Computed values

formula	space group	case	experimental value	functional	remark	mean atomic volume [Å3/atom]
NiVAs2	Pmn2_1, #31	+1.6% uniaxial strain along [100]	-	CHGNet 0.3.0 (machine-learned potential)	doubtful: it relaxed to a cell whose proportions differ from the given one's by over 8%	15.1
Fe3CoB4	Pm, #6	+1% uniaxial strain along [001]	-	PBE	-	7.9
AgInCr2O8	I-4, #82	+1.6% biaxial strain in the (001) plane	-	PBE	doubtful	12.0
germanium tetrafluoride (GeF4)	I4/mmm, #139	-	GeF4 (I-43m): volume 16.50 Å³/atom (diffraction)	LDA	doubtful: it relaxed to a cell whose proportions differ from the given one's by over 8%	10.8